Calculated properties

| crystal | symmetry | system | theory | isotropic aggregate V_P [km/s] | transverse acoustic velocity v_T in polycrystalline form [km/s] | θ_D from the mean sound velocity [K] | experiment |
|---|---|---|---|---|---|---|---|
| Sn3Ge5 | P-43m, #215 | - | PET-OMAD-S (machine-learned potential) | 3.943 | 2.143 | 237.0 | - |
| B1 BaSe | - | - | DFT-LDA | 3.825 | 2.152 | 219.6 | - |
| rock-salt KCl | Fm-3m | - | DFT (PBEsol) | 3.990 | 2.224 | 237.0 | longitudinal speed of sound 4.11 km/s (sylvite, polycrystal, pore-free evaporite rock, mean value), transverse speed of sound 2.183 km/s (rock salt, single crystal, 297 K, Hill average of single-crystal elastic constants, resonance), Debye temperature 233 K (calorimetric, near 0 K, from T^3 law) |
| zinc-blende ZnO | - | (111) plane strained biaxially by +2% | DFT (PBEsol) | 5.773 | 2.717 | 397.2 | unstrained ZnO (wurtzite, P63mc): transverse speed of sound 2.833 km/s (single crystal, 293 K, Hill average from single-crystal constants, ultrasonic pulse), Debye temperature 416 K (calorimetric, low-temperature limit); unstrained ZnO (zincite, P63mc): longitudinal speed of sound 6.4 km/s |
| zinc-blende AlP | - | shear strain of +1.2% between the [110] and [001] directions | DFT (PBEsol) | 7.932 | 4.423 | 536.2 | unstrained AlP (F-43m): Debye temperature 687 K (300 K) |
| ZrPtGe | F-43m, #216 | (111) plane strained biaxially by +1% | DFT (PBEsol) | 4.797 | 2.488 | 308.5 | - |
| W2PdB2 | Immm, #71 | - | DFT (PBEsol) | 5.863 | 3.104 | 461.9 | - |
| HfZrTi2N2 | Amm2 | - | DFT (PBEsol) | 6.696 | 3.768 | 521.7 | - |
| AlBP2 | P3m1, #156 | (11-20) plane strained biaxially by +1% | DFT (PBEsol) | 8.718 | 5.255 | 686.5 | - |
| iron pyrite (FeS2) | - | at p = 20 GPa | PET-OMAD-S (machine-learned potential) | 9.013 | 5.248 | 770.0 | FeS2 (cubic, Pa-3) at ambient pressure: Debye temperature 630 K (calorimetric); FeS2 (pyrite, Pa-3) at ambient pressure: longitudinal speed of sound 8.1 km/s (isotropic polycrystalline average), transverse speed of sound 5.18 km/s |
| OsAl2 | I4/mmm | -1% biaxial strain in the (110) plane | DFT (PBEsol) | 6.525 | 3.975 | 548.3 | - |
| In4Sb3P | P-43m | - | PET-OMAD-S (machine-learned potential) | 3.641 | 1.884 | 197.6 | - |
| Ga4SbP3 | P-43m | - | DFT (PBEsol) | 5.363 | 3.117 | 367.4 | - |
| Mg3LuSc2 | P-3m1, #164 | - | DFT (PBEsol) | 4.659 | 2.613 | 302.8 | - |
| rock-salt YS | - | - | PET-OMAD-S (machine-learned potential) | 5.518 | 2.870 | 350.5 | longitudinal speed of sound 5.79 km/s (from the elastic constants, on a single crystal), transverse speed of sound 3.18 km/s (from the elastic constants, on a single crystal), Debye temperature 387 K (NaCl structure, from elastic constants, from measured elastic constants) |
| Ag2AlGaTe4 | I-4, #82 | - | DFT (PBE) | 3.456 | 1.768 | 186.9 | - |
| CaTl3 | Pm-3m, #221 | - | PET-OMAD-S (machine-learned potential) | 2.403 | 1.250 | 138.9 | - |
| CaF2-type PtAl2 | - | - | PET-OMAD-S (machine-learned potential) | 4.896 | 2.370 | 307.9 | - |
| B2 CoAl | - | - | DFT (PBEsol) | 7.520 | 4.409 | 649.6 | Debye temperature 630 K (calorimetric, adiabatic low-temperature calorimetry) |
| InBNSb | R3m, #160 | - | DFT (PBEsol) | 5.032 | 2.763 | 356.1 | - |
| zinc-blende BP | F-43m, #216 | [111] axis strained uniaxially by -2% | DFT (PBEsol) | 11.48 | 7.401 | 1077 | unstrained BP (F-43m): Debye temperature 985 K |
| LiZnN | F-43m, #216 | - | PET-OMAD-S (machine-learned potential) | 7.006 | 4.286 | 664.4 | - |
| AlB5N6 | P31m, #157 | - | PET-OMAD-S (machine-learned potential) | 14.02 | 8.757 | 1535 | - |
| AuCu3-type YSn3 | - | - | PET-MAD-S 1.6 (machine-learned potential) | 3.112 | 1.177 | 134.3 | Debye temperature 210 K (calorimetric) |
| HAlO2 | Pmn21, #31 | (001) plane strained biaxially by +3% | DFT (PBEsol) | 9.637 | 6.157 | 1038 | unstrained HAlO2 (Pmn21): longitudinal speed of sound 10.04 km/s (single crystal, 295 K, Brillouin scattering), transverse speed of sound 6.41 km/s (single crystal, 295 K, Brillouin scattering) |
| cubic RuTe2 | - | - | DFT (PBEsol) | 5.165 | 3.042 | 360.4 | - |
| Al4AsP3 | P-43m, #215 | - | PET-OMAD-S (machine-learned potential) | 6.973 | 3.851 | 462.8 | - |
| HgTe | F-43m | - | PET-OMAD-S (machine-learned potential) | 2.497 | 1.052 | 108.6 | longitudinal speed of sound 2.76 km/s (298 K), Debye temperature 143 K (cubic) |
| YPtSb | F-43m | - | PET-OMAD-S (machine-learned potential) | 4.248 | 2.329 | 270.9 | longitudinal speed of sound 4.409 km/s (polycrystal, 92.4% dense, ultrasonic pulse echo), transverse speed of sound 2.512 km/s (polycrystal, 92.4% dense, ultrasonic pulse echo), Debye temperature 283 K (polycrystal, 92.4% dense, from elastic constants, from ultrasonic pulse-echo speeds of sound) |
| B20 TcSi | - | - | PET-OMAD-S (machine-learned potential) | 6.780 | 3.578 | 503.8 | - |
| zinc-blende BeSe | - | - | PET-OMAD-S (machine-learned potential) | 5.771 | 3.444 | 442.4 | - |
| zinc-blende SnGe | - | (001) plane strained biaxially by -3% | DFT (PBEsol) | 4.231 | 2.318 | 254.7 | - |